Compound, Space group, System, Functional, Remark, Result, lab value
orthorhombic AgCs₂S₄V, No. 70, -, DFT (PBEsol), -, mean atomic volume 29.9 Å3/atom, volume 30.87 Å³/atom (diffraction)
MnPS3, C2/m, -, r2SCAN+rVV10, -, a 6.030 Å; unit cell dimension b 10.450 Å; c-axis lattice parameter 6.781 Å; lattice parameter β 107.02 deg, "a = 6.083, b = 10.534, c = 6.801 Å (powder XRD refinement, on the paper's own axes)"
trigonal Bi₂CaMg₂, No. 164, -, r2SCAN+rVV10, -, E_form -0.70 eV/atom, -
cotunnite-type BaH₂, -, -, "PET-OMat (a learned potential that was trained on PBE), at its own relaxed structure and not DFT's", -, E_form -0.49 eV/atom, "formation enthalpy -178.7 kJ/mol (single crystal, 298 K)"
C11b CuHf₂, -, -, BLYP, -, mean atomic volume 19.5 Å3/atom, volume 18.64 Å³/atom (diffraction)
Pd2In3, P-3m1, -, optB88-vdW, -, E_form -0.44 eV/atom, "formation enthalpy -276.2 kJ/mol (powder, 320 K, liquid-tin solution calorimetry)"
rock-salt TaC, Fm-3m, -, "r2SCAN+rVV10, corrected for spin-orbit coupling", -, E_form -0.71 eV/atom, formation enthalpy -34.3 kcal/mol (298 K)
hexagonal Gd₅Si₃, No. 193, -, "PET-OMat (a learned potential that was trained on PBE), at its own relaxed structure and not DFT's", -, mean atomic volume 25.2 Å3/atom, volume 25.19 Å³/atom (diffraction)
α-MoO₃, No. 62, on the r2SCAN+rVV10 structure, B3LYP, it relaxed far from the starting structure, calculated Eg 3.63 eV, "optical gap 3.1 eV (commercial sample, approximate, optical absorption edge)"
scheelite-type MoO₄Sr, -, -, DFT (PBEsol), -, E_form -2.61 eV/atom, formation enthalpy -370 kcal/mol (298 K)
hexagonal Au₂Nb, No. 191, -, r2SCAN-L, -, mean atomic volume 17.6 Å3/atom, volume 16.69 Å³/atom (diffraction)
Ba3Er2P4S16, Pbcn, -, rVV10, -, E_form -1.23 eV/atom, -
tetragonal H₂O₄PRb, No. 122, -, DFT (r2SCAN), -, a 7.568 Å, "a = 7.608, c = 7.298 Å (H2_2)"
K2ReH9, P-62m, on the r2SCAN structure, CAM-B3LYP, -, calculated Eg (direct) 9.57 eV, -
B1 IK, -, -, "PET-OMAD, Reuss's bound at 300 K, on a structure that the potential relaxed and DFT didn't", -, B0 10 GPa, bulk modulus 12.2 GPa (adiabatic)
tetragonal CoSc₂, No. 140, -, DFT (PBE), -, E_form -0.26 eV/atom, "formation enthalpy -80.09 kJ/mol (powder, direct synthesis calorimetry)"
rock salt EuSe, -, -, PBE+D3, -, long-wavelength transverse optical (TO) phonon frequency 148 cm-1, "zone-centre TO phonon 127.8 cm⁻¹ (cubic, 300 K, IR measurement)"
Cr2GeC MAX phase, P63/mmc, -, optB86b-vdW, -, isotropic modulus of rigidity 91.4 GPa; isotropic Young's modulus 237 GPa; isotropic transverse contraction ratio 0.297; elastic tensor component C11 295 GPa; elastic tensor component C12 136 GPa; elastic tensor component C13 138 GPa, "shear modulus 80 GPa (ultrasound), Young's modulus 245 GPa, Poisson's ratio 0.29 (ultrasound)"
MgAgAs-type HfNiSn, -, -, vdW-DF3-opt2, -, B0 135 GPa, -
rock salt SSr, No. 225, -, LAK, -, long-wavelength transverse optical (TO) phonon frequency 190 cm-1, zone-centre TO phonon 194 cm⁻¹ (NaCl type)
orthorhombic CaO₃Zr, No. 62, -, DFT-LDA, -, mean atomic volume 12.3 Å3/atom, volume 12.87 Å³/atom (diffraction)
hexagonal B₂Co₃Lu, No. 191, -, DFT (PBEsol), -, E_form -0.59 eV/atom, -
rock salt BaS, -, -, DFT (PBEsol), -, static dielectric constant 14.8, static permittivity 11.3
tetragonal B₂CLuNi₂, No. 139, -, r2SCAN+D3, -, E_form -0.56 eV/atom, -